Computed values

We ran optB86b-vdW on a neutral missing Br atom (VBr) (site 1 of 4) in phosphorus(V) bromide (PBr<sub>5</sub>) [Pbcm] (48-atom cell) and found that its cell spin magnetic moment is 1.002 μB and its largest local magnetic moment (spin contribution) is 0.156 μB. We ran rMS-RPBEl on the (110) surface of TiCrMnAl [F-43m] (8.4 Å film) (remark: doubtful) and found that its density of states within about 0.2 eV of the Fermi energy is 0.740 states/eV per atom, its spin polarization near E<sub>F</sub> is -38.80 % and its largest local magnetic moment (spin contribution) is 3.450 μB. We ran DFT (r2SCAN) on a (010)-oriented surface of Ba<sub>4</sub>GeBr<sub>4</sub> [C2/m] (9.5 Å film) and found that its conduction band minimum below the vacuum level is 1.7 eV. When a (100)-oriented surface of Cu<sub>3</sub>Pt [I4/mmm] (5.6 Å film) is calculated with DFT (r2SCAN), the E<sub>vac</sub> − E<sub>F</sub> is 4.9 eV. When Ba substituting for Sr in Sr2FeReO6 [I4/m] (1 in 6) is calculated with DFT (r2SCAN) (remark: doubtful), the length of lattice vector a is 5.582 Å, the lattice constant c is 7.933 Å, the average distance from the dopant site to its 12 nearest neighbors is 2.826 Å and the relative variation of the volume per atom is 1.243 %. When a (11-20)-oriented surface of Ti<sub>3</sub>HfAs<sub>2</sub>P<sub>2</sub> [P3m1] (8.9 Å film) is calculated with optB88-vdW, the E<sub>vac</sub> − E<sub>F</sub> is 4.3 eV. We ran DFT (PBEsol) on a (100)-oriented surface of CdCaBaSb<sub>2</sub> [Cmc2<sub>1</sub>] (4.7 Å film) and found that its γ<sub>surf</sub> is 0.7 J m-2. When Ni<sub>4</sub>Cr [I4/m] is calculated with mBEEF (remark: doubtful: it includes the strain energy of another functional's geometry), the E<sub>f</sub> is 0.1 eV atom⁻¹. We ran SevenNet-0 (machine-learned potential) on Al<sub>3</sub>FeSc<sub>4</sub> [P4/mmm] (remark: without LO-TO splitting) and found that its top zone-centre optical mode is 258 1/cm. When the neutral Hg self-interstitial (Hg<sub>i</sub>) in Zn<sub>3</sub>Hg<sub>4</sub>CdTe<sub>8</sub> [Cmm2] (32-atom cell, from the pure elements) is calculated with DFT (r2SCAN) (remark: doubtful), the defect formation energy is 1.5 eV. We ran DFT (PBEsol) on C incorporated on the N sublattice (CN) in anti-rutile dititanium nitride (1 in 8) and found that its density of states within about 0.4 eV of the Fermi energy is 0.516 states/eV per atom. When a neutral In vacancy in ScZnIn2 [Cmcm] (32-atom cell) is calculated with DFT (r2SCAN), the density of states within about 0.4 eV of the Fermi energy is 0.457 states/eV per atom. We ran DFT (PBEsol) on InTi<sub>4</sub>MgN<sub>2</sub> [P-6m2] and found that its min. optical phonon freq. at Γ (imag. as negative) is 79.86 1/cm. We ran DD-PBE0 on In incorporated on the Ga sublattice (InGa) in GaCsS<sub>3</sub> [P2<sub>1</sub>/c] (1 in 8) and found that its calculated largest eigenvalue gap in the neighborhood of the Fermi level is 4.520 eV and its calculated occupied-unoccupied gap is 4.520 eV. When GaCsS3 (P21/c) is measured, the optical gap is 2.78 eV (at an unstated temperature, by diffuse reflectance spectroscopy, on a powder). When a (100)-oriented surface of Ti<sub>5</sub>Ge [Cmmm] (5.8 Å film) is calculated with PET-MAD-S 1.6 (machine-learned potential), the γ<sub>surf</sub> is 2.0 J m-2. When Bi substituting for Sn (site 3 of 4) in HfSn4S3Se7 [P3m1] (1 in 12) is calculated with MS-PBEl, the calculated largest eigenvalue gap in the neighborhood of the Fermi level is 0.434 eV and the calculated occupied-unoccupied gap is 0.000 eV. When a neutral K vacancy in K2RuBr6 [C2/m] (36-atom cell) is calculated with DFT (PBEsol), the density of states within about 0.4 eV of the Fermi energy is 0.486 states/eV per atom, the spin polarization near E<sub>F</sub> is -70.41 %, the cell spin magnetic moment is 9 μB and the largest local magnetic moment (spin contribution) is 1.432 μB. When MgC2 [P42/mnm] is calculated with GW (G0W0 from r²SCAN), the calculated band gap E<sub>g</sub> is 4.5 eV. When Ga<sub>2</sub>AlIn<sub>3</sub>Sb<sub>6</sub> [P31m] is calculated with MACE-MPA-0 (machine-learned potential), the E<sub>f</sub> is -0.1 eV atom⁻¹. We ran mTASK on a (11-20)-oriented surface of SnAlBaH [P3m1] (6.9 Å film) and found that its ionization potential is 3.6 eV. We ran r²SCAN+SOC on Mg substituting for Pt in orthorhombic PtSi [Pnma] (1 in 16) and found that its density of states within about 0.4 eV of the Fermi energy is 0.253 states/eV per atom. We ran MACE-MPA-0 (machine-learned potential) on Sn<sub>2</sub>YMg [I4/mmm] and found that its min. optical phonon freq. at Γ (imag. as negative) is 76.12 1/cm. When a (001)-oriented surface of Mo<sub>8</sub>WNb<sub>2</sub> [C2/m] (13.6 Å film) is calculated with r²SCAN+SOC, the density of states within about 0.2 eV of the Fermi energy is 0.753 states/eV per atom. We ran DFT (PBEsol) on the (101) surface of Sr2Ag [I4/mcm] (15.8 Å film) and found that its E<sub>vac</sub> − E<sub>F</sub> is 2.6 eV.